* Au5In (space group P4/mmm, tetragonal): OFR2 DOS within ~0.2 eV of E_F 0.344 states/eV per atom
* WRu3 (space group Cmmm, orthorhombic), at the lattice parameters of WMo3: r2SCAN+SOC DOS within ~0.2 eV of E_F 1.785 states/eV per atom, average Fermi velocity 2.620 10⁵ m/s
* Y2Sc2CAs2 (space group I4/mmm, tetragonal): DFT (PBEsol) DOS within ~0.2 eV of E_F 0.838 states/eV per atom, shear modulus (VRH average) 58.85 GPa, Young's modulus (Voigt–Reuss–Hill average) 147.0 GPa, stiffness matrix element C11 208.4 GPa, stiffness matrix element C12 37.09 GPa, stiffness matrix element C13 46.29 GPa
* BaAg2ZnSn (space group Imm2, orthorhombic): r2SCAN-L DOS within ~0.2 eV of E_F 0.347 states/eV per atom
* Ti2Ni (space group I4/mmm): SCAN DOS within ~0.2 eV of E_F 0.714 states/eV per atom, average Fermi velocity 3.731 10⁵ m/s
* LuZnAl (space group Imma, orthorhombic): SCAN+rVV10 (remark: doubtful: the average over energy may be far from the value at the Fermi level itself, and can even change the other way) DOS within ~0.2 eV of E_F 0.594 states/eV per atom
* IrCu8 (space group I4/mmm, tetragonal), +1.5% [110] uniaxial strain, lateral dimensions fixed: DFT (PBEsol) DOS within ~0.2 eV of E_F 0.480 states/eV per atom, strain-induced change in total energy 1.880 meV per atom, uniaxial stress (tension positive) 3.278 GPa
* AlCu (space group P6/mmm, hexagonal), +1.2% uniaxial deformation along [1-100]: hybrid DFT (HSE06) DOS within ~0.2 eV of E_F 0.252 states/eV per atom, strain-induced change in total energy 0.494 meV per atom, uniaxial stress (tension positive) 1.132 GPa
* BaGaGeF (space group P4/nmm): DFT (PBEsol) DOS within ~0.2 eV of E_F 0.097 states/eV per atom
* HfRePtSe6 (space group P3m1, trigonal): r2SCAN+rVV10+SOC DOS within ~0.2 eV of E_F 0.238 states/eV per atom, maximum site-projected spin moment 2.225 Bohr magnetons, largest single-atom μ_orb (magnitude) 0.023 Bohr magnetons
* Fe5Ga (space group Cmmm, orthorhombic), under biaxial strain of -0.8% in the (001) plane: MS-PBEl DOS within ~0.2 eV of E_F 0.605 states/eV per atom, spin polarisation of the electronic states near the Fermi level -20.33 %, maximum site-projected spin moment 2.571 Bohr magnetons
* PdCuAsSe (space group P4/nmm, tetragonal): DFT (r2SCAN) DOS within ~0.2 eV of E_F 0.321 states/eV per atom
* BaScAl (space group P4/nmm), on the lattice of BaScSn: hybrid DFT (HSE06) DOS within ~0.2 eV of E_F 0.293 states/eV per atom
* Cu2TiAs2 (space group P-3m1, trigonal), at the lattice parameters of Cu2HfAs2: DFT (PBEsol) DOS within ~0.2 eV of E_F 0.302 states/eV per atom
* Zr2WMo (space group P4mm): DFT (LDA) DOS within ~0.2 eV of E_F 0.932 states/eV per atom
* HfVCS (space group P-6m2, hexagonal): vdW-DF2 DOS within ~0.2 eV of E_F 0.534 states/eV per atom
* ZrNbGe2Sb2 (space group P4mm, tetragonal): hybrid DFT (HSE06) DOS within ~0.2 eV of E_F 0.233 states/eV per atom
* TiV2CN2 (space group I4mm, tetragonal): DFT (PBEsol) DOS within ~0.2 eV of E_F 0.553 states/eV per atom, shear modulus (VRH average) 195.4 GPa, Young's modulus (Voigt–Reuss–Hill average) 484.9 GPa, stiffness matrix element C11 594.0 GPa, stiffness matrix element C12 257.5 GPa, stiffness matrix element C13 136.8 GPa
* Ta3In3Al2 (space group P-62m, hexagonal): r2SCAN+SOC DOS within ~0.2 eV of E_F 0.452 states/eV per atom
* HfTiNS (space group P-3m1, trigonal): r2SCAN+SOC DOS within ~0.2 eV of E_F 0.390 states/eV per atom
* NbCuZn (space group P-6m2), on the lattice of NbIrZn: hybrid DFT (HSE06) DOS within ~0.2 eV of E_F 0.532 states/eV per atom, average Fermi velocity 3.634 10⁵ m/s
* CaAs2 (space group C2/m, monoclinic): DFT (LDA) DOS within ~0.2 eV of E_F 0.280 states/eV per atom
* Mo2Si (space group I4/mcm, tetragonal): r2SCAN+SOC DOS within ~0.2 eV of E_F 0.722 states/eV per atom
* FeCo2Ga (space group Fm-3m), +0.75% uniaxial strain along [111]: DFT (LDA) DOS within ~0.2 eV of E_F 0.361 states/eV per atom, average Fermi velocity 4.996 10⁵ m/s, spin polarisation of the electronic states near the Fermi level 27.59 %, maximum site-projected spin moment 2.662 Bohr magnetons
* ordered Hf0.75Zr0.25N (space group P4/mmm, tetragonal): mBEEF DOS within ~0.2 eV of E_F 0.287 states/eV per atom
* Pt3SSe5 (space group P3m1, trigonal): rev-vdW-DF2 DOS within ~0.2 eV of E_F 0.244 states/eV per atom
* Pt2AuAl (space group P4/mmm, tetragonal): DFT (PBEsol) DOS within ~0.2 eV of E_F 0.135 states/eV per atom, shear modulus (VRH average) 89.32 GPa, Young's modulus (Voigt–Reuss–Hill average) 236.6 GPa, stiffness matrix element C11 317.5 GPa, stiffness matrix element C12 164.3 GPa, stiffness matrix element C13 184.5 GPa
* Nd2AuZnSi2 (space group P-6m2, hexagonal), at p = 4 GPa: DFT (PBEsol) (remark: doubtful: the average over energy may be far from the value at the Fermi level itself, and can even change the other way) DOS within ~0.2 eV of E_F 2.769 states/eV per atom
* Au2Al (space group C2/m, monoclinic): DFT (r2SCAN) DOS within ~0.2 eV of E_F 0.235 states/eV per atom
* Cu2Sb-type MnAlGe (space group P4/nmm): AM05 DOS within ~0.2 eV of E_F 0.466 states/eV per atom, spin polarisation of the electronic states near the Fermi level 0.63 %, maximum site-projected spin moment 2.149 Bohr magnetons; vs experiment: ordered moment = 1.4 μB (powder, for Mn, neutron diffraction)
* MnP-type PdSi (space group Pnma), -3.6% biaxial strain in the (100) plane: DFT (r2SCAN) DOS within ~0.2 eV of E_F 0.251 states/eV per atom, strain-induced change in total energy 29.45 meV per atom, average in-plane stress (σ_xx + σ_yy)/2 (tensile > 0) -9.051 GPa
* ordered W0.5Mo0.5Ru3 (space group P-6m2, hexagonal): GAM DOS within ~0.2 eV of E_F 1.109 states/eV per atom